First-principles data

Compound & Symmetry & Case & Functional & Remark & Result & experiment \\
\hline
the aqueous equilibrium [Mn(H2PO4)(H2O)5]⁺ ⇌ [Mn(HPO4)(H2O)5] + H⁺ & - & ligand, in any protonation state: phosphate & ωB97M-V/C-PCM//B3LYP-D4 with no outer waters and a literature proton hydration energy & the same calculation in ωB97M-V/SMD missed its lab check & acid dissociation constant (pKa) at 25 °C 6.4 & - \\
the gas-phase dissociation RuBr(CO)3 → Ru(CO)3 + Br & - & - & B2GP-PLYP-D3(BJ)//ωB97X-D3(BJ) & not checked against measurements & BDE(0 K) 2.80 eV & - \\
(1̄11)-oriented monoclinic HfO₂ after surface hydroxylation (2.3 × 10¹⁴ terminal and 2.3 × 10¹⁴ bridging OH groups/cm²) & - & surface O atom (bonded to 2 Hf, and to Hf of the adsorbate; accepting an H bond from O; 0.7 Å below the adsorbate-free surface's top heavy atom) beside reacted HfCl4 (split into Cl3Hf (on Hf and O) and Cl (on Hf)), adsorbed at a surface density of 0.76 × 10¹⁴ per cm² & HSE06 ΔSCF on r2SCAN+rVV10 geometries & its lab check passed, but had no case like this; other products may be lower & E_B(O 1s) (adsorbate-free surface E_vac = 0, calibrated to one experimental line) 535.55 eV; XPS chemical shift of O 1s from the substrate component 0.36 eV & - \\
amorphous Ga-Zn oxide (Ga:Zn = 1:1) & - & O atom (bonded to 1 Ga and 3 Zn; 3.00 Å from the defect) at an O vacancy holding one H (charge -1; as H on metal; the missing O was bonded to 2 Ga and 2 Zn; nearest metals Ga at 1.3 Å, Zn at 1.8 Å, Zn at 2.1 Å, Zn at 3.2 Å and Zn at 3.4 Å) & LAK on r2SCAN geometries & such values missed their lab check; a learned potential made the glass; metals trap two of the electrons, and in HSE06 such forms are almost never as stable as charge +1 & C_Q (e²qQ/h) of ¹⁷O 3.60 MHz & - \\
diamond cubic Si & Fd-3m & interstitial C, in its lowest form at each charge & HSE & - & ΔE_f (q = 0) at a hydrostatic volume change ΔV/V_0 = -1.5% 72 meV; ΔE_f (q = 0) at a hydrostatic volume change ΔV/V_0 = +1.5% -71 meV; change in defect formation energy at -2% biaxial strain in the (001) plane, most favorable orientation, charge state 0 -252 meV; change in defect formation energy at +2% biaxial strain in the (001) plane, most favorable orientation, charge state 0 -362 meV; E_form(ε = -1%) − E_form(ε = 0), uniaxial σ ∥ [110], q = 0, lowest-energy orientation -107 meV; E_form(ε = +1%) − E_form(ε = 0), uniaxial σ ∥ [110], q = 0, lowest-energy orientation -78 meV & - \\
amorphous InGaZnO4 (cooled at 270 K/ps) & - & O atom (neighbours Ga at 1.85 Å (which has 4 O), Ga at 1.85 Å (4 O), In at 2.26 Å (5 O); 2.37 Å from the defect) at an O vacancy (charge +2; the missing O was bonded to 2 Ga and 1 Zn; nearest metals Ga at 2.1 Å, Ga at 2.7 Å, Zn at 2.7 Å, Ga at 3.4 Å and Zn at 3.9 Å) & r²SCAN & such values missed their lab check; a learned potential made the glass & C_Q (e²qQ/h) of ¹⁷O 5.72 MHz; electric-field-gradient (EFG) asymmetry η 0.42 & - \\
reaction Ti(CH3)2Cp2(g) + 2 SiH3CH3(g) → TiSi2(s) + 14/5 CpH(g) + 28/5 H2(g) & - & - & optB88-vdW//rev-vdW-DF2 & this method missed its lab check, putting depositions too far uphill & ΔE_el for the reaction 3.27 eV; ΔG at 200 °C with each gas at 1 bar -0.36 eV; ΔG at 300 °C with each gas at 1 bar -0.99 eV; ΔG at 400 °C with each gas at 1 bar -1.61 eV & - \\
α-AlF₃ & - & Cl on the F site (ClF) & r2SCAN with HSE06 band edges & - & lowest stable charge state q 0.00 e & - \\
amorphous oxide with a metal composition of In:Ga:Zn = 4:1:1 & - & O atom (bonded to 1 Ga and 3 Zn; 3.29 Å from the defect) at an O vacancy (charge +2; the missing O was bonded to 1 In, 1 Ga and 2 Zn; nearest metals In at 2.3 Å, Zn at 2.4 Å, Zn at 2.5 Å, Ga at 3.1 Å and Zn at 3.2 Å) & r²SCAN & such values missed their lab check; a learned potential made the glass; includes a lasting rearrangement of the glass & C_Q (e²qQ/h) of ¹⁷O 2.21 MHz; electric-field-gradient (EFG) asymmetry η 0.69 & - \\
Al₂Ru₂LaB & P4/mmm & - & r²SCAN & - & a 4.213 angstrom; lattice parameter c 5.679 angstrom & a = 4.21, c = 5.661 Å (295 K, diffraction) \\
electron-impact ion-pair formation from gas-phase RuHF₃ giving RuF₃⁺ and H⁻ & - & - & r2SCAN-D4//ωB97X-D3(BJ) & not checked against measurements; a ground state's spin is unsure & minimum energy thermochemically required for the reaction at 0 K 11.95 eV & - \\
Si₂H₆ adsorbate on the Ni/Si-terminated NiSi(111) facet & - & - & rev-vdW-DF2 & this method missed its lab check; some starts fell apart, so it may be short-lived & E_ads (negative if bound) -0.45 eV; formation energy referenced to gas-phase SiH₄ and H₂ -0.34 eV & - \\
reaction W(CH₃)* + H* → W* + CH₄* on Si-terminated tetragonal WSi₂(112) & - & - & r2SCAN+rVV10//rev-vdW-DF2 & the same calculation in rev-vdW-DF2 missed its lab check; probably too high; only an estimate, as no saddle converged & activation barrier from reactants adsorbed at infinite separation 1.31 eV & - \\
(0001)-oriented α-quartz (SiO₂) with 9.7 × 10¹⁴ geminal surface hydroxyls per cm² & - & etch step (*O)2SiF(OH) + HF(g) → (*O)2SiF2 + H2O(g) (HF replacing OH), supercell cross-section 1.44 nm² & transition-state theory on rev-vdW-DF2//r2SCAN+rVV10 & r2SCAN+rVV10 missed its lab check on barriers & log10(r/s⁻¹) for barrier crossing per vacant site from the gas at 1 Torr and 25 °C -5.4; log10(r/s⁻¹) for barrier crossing per vacant site from the gas at 1 Torr and 250 °C -2.2; log10(r/s⁻¹) for barrier crossing per vacant site from the gas at 1 Torr and 600 °C -0.5; log10 of the elementary-step rate constant in s⁻¹ from the adsorbed state at T = 25 °C -3.5; log10 of the elementary-step rate constant in s⁻¹ from the adsorbed state at T = 250 °C 3.2; log10 of the elementary-step rate constant in s⁻¹ from the adsorbed state at T = 600 °C 6.7 & - \\
surface step NH₃* + Cl* → NH₂* + HCl* on the (110) face of tungsten & - & - & harmonic transition-state theory on r2SCAN+rVV10//rev-vdW-DF2 & the same calculation in rev-vdW-DF2 missed its lab check on barriers; only an estimate, as no saddle converged & common logarithm of the rate constant of the forward reaction in s⁻¹ per site, at 200 °C and unit coverages -6.6; common logarithm of the rate constant of the forward reaction in s⁻¹ per site, at 300 °C and unit coverages -3.3; common logarithm of the rate constant of the forward reaction in s⁻¹ per site, at 400 °C and unit coverages -1.0; log₁₀(k_−1/s⁻¹), reverse step, per site with θ = 1 for each reacting adsorbate, T = 300 °C 9.5 & - \\
trigonal NbLiO₃ & - & Al on the Nb site (AlNb) & DD-RSH-CAM & - & (3+/4+) level relative to the valence band maximum 1.91 eV; (3+/4+) level's depth below the conduction band minimum 4.38 eV & - \\
bare Al(111) & - & Cl atom (bonded to B, and to Al of the surface; one of 2 alike) of intact adsorbed BCl3, coverage 0.91 per nm² & r2SCAN ΔSCF on r2SCAN+rVV10 geometries & not checked against measurements & Cl 2p3/2 binding energy shift relative to Cl bonded to B in gas-phase BCl₃ (work function of the adsorbate-free surface added) -3.40 eV; initial-state Cl 2p3/2 chemical shift referenced to B-bonded Cl in the free BCl₃ molecule, after adding the surface's pre-adsorption work function -0.45 eV; electronic relaxation part of the work-function-corrected chlorine 2p3/2 XPS shift vs. Cl attached to B in BCl₃ vapour (Φ of the adsorbate-free surface added) -2.95 eV & - \\
a C vacancy near the interface of SiO2 on 4H-SiC(11-20) & - & 0.8 Å into the 4H-SiC from interface 2, at a site bonded to 1 O + 3 Si & HSE & one site in one model; a metastable level; the defect moves or rebonds away from this site; this method missed its lab check; includes rebonding & vertical (+1 → +2) level relative to the valence band maximum of 4H-SiC 0.23 eV; relaxation energy after the vertical transition from charge +1 to +2 2.15 eV; mass-weighted displacement ΔQ between charge states +2 and +1 5.8 amu^½ Å & - \\
crystalline InGaZnO₄ (R3m) at a substitutional Ge doping level of 3.1×10²¹/cm³ (Zn-site fraction 25%) & - & Ga and Zn ordered into separate layers, periodic impurities in the neutral charge state, lattice vectors from r2SCAN before doping, SOC off & LAK on r2SCAN geometries & not checked against measurements & shift of the conduction band minimum on doping, referenced to the host atomic cores -0.378 eV; spectral weight P_Km(k) of the conduction band edge state 93 %; Ge character of the CBM 5.4 % & - \\
zinc blende GaAs & F4̄3m & Au on the Ga site (AuGa) & r²SCAN & - & QTAIM charge of the Au atom with the defect in the -1 charge state -0.29 e; QTAIM charge of the Au atom with the defect in the -2 charge state -0.34 e & - \\
gaseous GeMeCl & - & name: chloro(methyl)germanium & binary-encounter-Bethe (BEB) theory on Hartree-Fock orbitals with an ωB97M-V threshold & not checked against measurements & total electron-impact ionization cross section at 70 eV 9.83 Å²; total electron-impact ionization cross section at 100 eV 9.26 Å²; total electron-impact ionization cross section at 200 eV 6.99 Å²; total electron-impact ionization cross section at 500 eV 3.94 Å²; total electron-impact ionization cross section at 1000 eV 2.35 Å² & - \\
hydroxylated wz-ZnO(0001) with a bridging OH density of 5.6 nm⁻², after HF adsorption to 5.5 nm⁻² & - & reaction HF(g) → HF(surface, split or whole), 1.08 nm^2 surface supercell & RPBE//r2SCAN+rVV10 & not checked against measurements; a rebuilt layer, which a real surface needn't reach; the polar slab has an unscreened field & average reaction energy from zero to this coverage -1.15 eV; mean energy change of the reaction on going from 3.7 nm⁻² to this coverage -1.03 eV & - \\
zinc-blende CdS & F-43m & interstitial As, in the growth that favours it most, with chemical potentials relative to the elements of 0 eV for As & r2SCAN with HSE06 band edges & a lower state may be missing; the guest may have taken a host atom's site; an unsure finite-size correction; not checked against measurements & defect formation energy ΔH_D,q (q = +3, E_F = E_V) 0.10 eV & - \\
gaseous methoxo(methyl)bis(methylcyclopentadienyl)zirconium (Zr(MeCp)2Me(OMe)) & - & C atom (bonded to 3 C and Zr; one of 2 alike), molecule in isolation & r2SCAN ΔSCF on r2SCAN+rVV10 geometries & its lab check passed, but lacked some of these elements & C 1s core-electron binding energy (CEBE) relative to vacuum after calibration to a single measured line 289.93 eV; C 1s BE shift from C with 4 bonded H neighbors in CH₄ vapor -0.91 eV; initial-state contribution to the carbon 1s chemical shift from carbon with 4 bonded hydrogen neighbours in CH₄ vapour 0.88 eV; C 1s core-level shift minus its initial-state part, relative to C bonded to 4 H in gas-phase CH₄ -1.79 eV & - \\